First-principles data

Formula	Space group	Case	Functional	Theoretical electronic band gap [eV]	expt.
TlSrCsI₆	No. 149	constrained to the CsSrInI₆ lattice	HSE06 hybrid DFT	1.80	-
PtNaRbC₂	No. 156	-	GW (G0W0@r2SCAN)	1.28	-
AuBa₂	No. 166	-	r2SCAN meta-GGA	0.00	-
Al₂B₃P₅	No. 44	-	HSEsol	0.82	-
ordered Rb₀.₈Na₀.₂H	No. 166	-	r2SCAN-L	3.22	-
BaMg3La2	P4/mmm	-3% uniaxial strain along [110]	HSE06 hybrid DFT	0.00	-
BS	No. 160	-	DFT-LDA	1.81	BS (rhombohedral layered r-BS, R-3m): band gap 3.1 eV (powder, 300 K, UV-visible absorption spectroscopy)
HfTiGe2O8	I-4	at 8 GPa	r2SCAN meta-GGA	3.12	-
HfCdN₂	No. 166	-0.8% biaxial strain parallel to (0001)	HSE12	3.30	-
FrAg3S2	P-3m1	-	HSE06 hybrid DFT	3.04	-
wurtzite InN	No. 186	under +3% shear between [11̄00] and [0001]	rev-vdW-DF2	0.00	unstrained InN (P63mc): band gap 0.7 eV (photoluminescence)
Ru₃WN₄	No. 156	constrained to the WMo₃N₄ lattice	HSE06 hybrid DFT	0.00	-